Simulation summary

| Formula | Symmetry | System | Functional | Workfunction [eV] | expt. |
|---|---|---|---|---|---|
| B2 nickel monoaluminide (111) | Pm-3m | outermost layer Ni, subsurface Al | r2SCAN | 4.45 | NiAl (CsCl structure (B2), Pm-3m): work function = 4.81 eV ((110) face, photoemission low-energy cutoff) |
| YRh5 (10-11) | P6/mmm | outermost layer half a plane of Rh, subsurface Rh and YRh2 | r2SCAN | 4.34 | - |
| YRh2B2C | I4/mmm | (101) surface, ending in half a plane of Y over Rh | r2SCAN | 3.23 | - |
| CrFeCoGe | Imm2 | (101) surface, ending in half a plane of Fe over Cr | r2SCAN | 3.84 | - |
| La3Sn (110) | Pm-3m | outermost layer half a plane of La, subsurface LaSn | r2SCAN | 2.80 | - |
| C14 ReBe2 (0001) | - | outermost layer Re, subsurface Be | r2SCAN | 4.65 | - |
| LaAgIn2 | Cmcm | (110) surface, ending in La over Ag | r2SCAN | 2.63 | - |
| ordered Ba0.75Sr0.05Ca0.2 (001) | P4/mmm | outermost layer 2 Ba, subsurface BaCa, 2 Ba and BaSr | r2SCAN | 2.31 | - |
| Ba2As (101) | I4/mmm | outermost layer half a plane of Ba, subsurface Ba and As | r2SCAN+rVV10 | 2.13 | - |
| NdFe4Sb12 (111) | Im-3 | outermost layer 3 Sb (out of NdSb6), subsurface 3 Sb, 4 Fe, 3 Sb, NdSb6 and 3 Sb | r2SCAN | 4.61 | - |
| Ca3Y3ScS8 (10-11) | R-3m | outermost layer half a plane of S, subsurface CaY2, 4 S and Ca2YSc | r2SCAN | 4.31 | - |
| hexagonal perovskite Ba3NiIr2O9 (10-11) | - | outermost layer Ba2O6, subsurface Ir | r2SCAN | 4.09 | - |
| CePt2B (0001) | P6222 | outermost layer half a plane of B, subsurface CePt2 | r2SCAN | 3.57 | - |
| EuAl2Ge2 (10-10) | P-3m1 | outermost layer Eu, subsurface AlGe | r2SCAN | 2.39 | - |
| Dy3Fe2Si3 (001) | Cmcm | outermost layer DySi, subsurface Dy | r2SCAN | 3.01 | - |
| Mg4RhIrGe2 (10-11) | P-6m2 | outermost layer half a plane of Mg, subsurface Mg, MgGe and Ir | r2SCAN | 3.46 | - |
| CeCd (001) | P4/mmm | outermost layer Cd, subsurface Ce | r2SCAN | 3.85 | - |
| ZrCrSi2 (110) | Pbam | outermost layer 2 Si, subsurface 2 Zr | r2SCAN | 3.94 | - |
| Hf2MnFe3 (0001) | R-3m | outermost layer half a plane of Hf, subsurface Mn | r2SCAN | 4.04 | - |
| La3Ni2B2N3 (001) | I4/mmm | outermost layer LaN, subsurface LaN and B | r2SCAN | 1.71 | - |
| PrCoSb2 | P4/nmm | (001) surface, ending in Pr over Sb | r2SCAN | 2.50 | - |
| Co5Ge3 (001) | Cmmm | outermost layer Co2Ge2, subsurface Co3Ge | r2SCAN | 4.56 | - |
| Sr2Ti2O5 (100) | P4/mmm | outermost layer Ti2O3, subsurface Sr2O2 | r2SCAN | 2.92 | - |
| Ni5Al3 (110) | Cmmm | outermost layer half a plane of NiAl, subsurface Ni | r2SCAN | 4.65 | - |